DFT results

PBEsol predicts that Ru$_{3}$Co$_{2}$Al$_{5}$ (space group R-3m) (under 3 GPa pressure) has a density of states N(E) averaged over approximately E$_{F}$ ± 0.2 eV of 0.658 states/eV per atom.
PBEsol predicts that CuIn6Sb2 (space group P-62m) has a ΔH$_{f}$ of 0.03 eV/atom.
HSE06 predicts that ZrTi3Pd4In2Sb2 (space group C2) has a mean bond length between the Pd site and its 8 nearest neighbours of 2.687 Å.
When unstrained MgTiO3 (R-3) is measured, the volume is 10.25 Å³/atom (diffraction). PBEsol predicts that LiNbO3-type magnesium titanate (space group R3c) (+1.5% uniaxial deformation along [1-100]) has a V/N of 10.2 Å^3/atom.
r2SCAN+rVV10 predicts that Hf$_{3}$Zr$_{6}$Ti$_{3}$Fe$_{2}$Se$_{4}$ (space group P31m) has a V/N of 18.2 Å^3/atom.
LDA predicts that BAl$_{3}$PSb$_{3}$ (space group R3m) has a V/N of 24.3 Å^3/atom.
PET-OMat-S (machine-learned potential) gives Al$_{4}$GaNP$_{4}$ (space group Imm2) (-2% uniaxial deformation along [001]) a ΔE vs. the undeformed cell of 1.909 meV per atom and a σ$_{uniaxial}$ (tensile > 0) of -1.619 GPa.
PBEsol gives BaHfAs$_{2}$O$_{8}$ (space group P-3m1) (at the lattice parameters of BaHfV$_{2}$O$_{8}$) an elastic constant C$_{33}$ of 88.43 GPa, an elastic constant C$_{44}$ of 33.62 GPa, a Hill-averaged Poisson ratio of 0.264, a v$_{L}$ (polycrystal) of 4.710 km s⁻¹, a transverse sound velocity v$_{t}$ of the polycrystalline aggregate of 2.667 km s⁻¹ and a θ$_{D}$ from elastic constants of 348.2 K.
HSE06 gives Ta2Au (space group C2/m) a V/N of 17.8 Å^3/atom.
r2SCAN predicts that Eu$_{4}$La$_{4}$Sb$_{3}$As (space group Amm2) has a V/N of 32.6 Å^3/atom.
r2SCAN gives PuF$_{3}$ (plutonium trifluoride) (space group P6$_{3}$/mmc) a V/N of 13.0 Å^3/atom.
PET-OMat-S (machine-learned potential) predicts that Hf$_{2}$IrPtCu$_{2}$Al$_{2}$ (space group P-4m2) has a V/N of 15.7 Å^3/atom.
r2SCAN+D3(BJ) gives C18H12CuS12 (space group P-1) a distance from S to its farthest first-shell neighbor of 1.742 Å.
SevenNet-l3i5 (machine-learned potential) gives Pt$_{2}$AuCu$_{2}$Pd$_{3}$ (space group C2/m) (+3.6% uniaxial deformation along [010]) a V/N of 15.2 Å^3/atom.
r2SCAN predicts that SrCuSeF (space group P4/nmm) (+1.5% biaxial strain in the (001) plane) has a strain along the (001) plane normal of -1.695 %.
HSE06 predicts that Hf$_{4}$Zn$_{2}$Sn$_{5}$ (space group P2/m) has a calculated E$_{g}$ of 0.00 eV.
PBEsol gives Sc2PdSi2 (space group C2/m) (+2.4% uniaxial strain along [001], other dimensions held) (remark: doubtful: the average over energy may be far from the value at the Fermi level itself, and can even change the other way) a density of states N(E) averaged over approximately E$_{F}$ ± 0.2 eV of 0.727 states/eV per atom.
PET-OMat-S (machine-learned potential) gives TaRh$_{2}$ (space group Immm) (at the lattice parameters of TaPd$_{2}$) a shear modulus (VRH average) of 60.21 GPa, an aggregate Young's modulus Y (VRH) of 164.2 GPa, a Hill-averaged Poisson ratio of 0.364, a v$_{L}$ (polycrystal) of 4.572 km s⁻¹, a transverse sound velocity v$_{t}$ of the polycrystalline aggregate of 2.115 km s⁻¹ and a θ$_{D}$ from elastic constants of 282.0 K.
r2SCAN predicts that ScCsMo2O8 (space group P-3m1) has a ΔH$_{f}$ of -2.63 eV/atom.
PBEsol predicts that Ir$_{4}$Pt$_{6}$Ni$_{2}$CuAu$_{3}$ (space group P1) (at the lattice parameters of Co$_{4}$Pt$_{6}$Ni$_{2}$CuAu$_{3}$) has a mean NN distance of 2.593 Å and a mean bond length between the Ir site and its 12 nearest neighbours of 2.646 Å.
PBEsol gives Co$_{5}$NiSn$_{6}$ (space group Cmmm) a net magnetization of 0.18 μB per atom.
PET-OMAD-S (machine-learned potential) predicts that ordered Ba$_{3}$As$_{1.5}$P$_{0.5}$ (space group Cm) has a V/N of 36.0 Å^3/atom.
HISS gives OsS$_{2}$Br$_{12}$ (space group C2/m) (under 1.5 GPa pressure) a calculated E$_{g}$ of 1.76 eV.
r2SCAN+D3(BJ)-ATM gives C$_{8}$H$_{7}$BrO$_{2}$ (space group P-1) a ΔH$_{f}$ of -0.30 eV/atom.
WC predicts that CsCl-type VRu has a density of states N(E) averaged over approximately E$_{F}$ ± 0.2 eV of 1.662 states/eV per atom and a ⟨v$_{F}$⟩ of 3.020 10⁵ m/s.
LDA predicts that Ba2Pt4CuGe3 (space group P-4m2) has a density of states N(E) averaged over approximately E$_{F}$ ± 0.2 eV of 0.557 states/eV per atom.
HSE03 predicts that C4N5Se3 (space group P-1) has a calculated E$_{g}$ of 0.00 eV.
HSE06 gives ε-Ag3Sn (space group Pmmn) a density of states N(E) averaged over approximately E$_{F}$ ± 0.2 eV of 0.204 states/eV per atom.
PBEsol gives CoGaGe (space group P4/nmm) a density of states N(E) averaged over approximately E$_{F}$ ± 0.2 eV of 0.416 states/eV per atom, a spin polarization near the Fermi level of 21.92 %, a shear modulus (VRH average) of 75.58 GPa, an aggregate Young's modulus Y (VRH) of 191.3 GPa, an elastic constant C$_{11}$ of 216.4 GPa and an elastic constant C$_{12}$ of 78.93 GPa.
r2SCAN gives HgZn$_{4}$S$_{2}$Te$_{3}$ (space group Cm) an orientationally averaged effective hole mass (harmonic average) of 0.224 m0.
HSE06 predicts that Rb$_{2}$Sc$_{2}$P$_{2}$S (space group I4/mmm) (remark: doubtful: it includes the strain energy of another functional's geometry) has a ΔH$_{f}$ of -1.09 eV/atom.
HSE06+D3(BJ) gives C6H6N4O2 (space group P-1) (+2% biaxial strain in the (100) plane, other dimensions held) (remark: doubtful) an orientationally averaged effective hole mass (harmonic average) of 5.485 m0.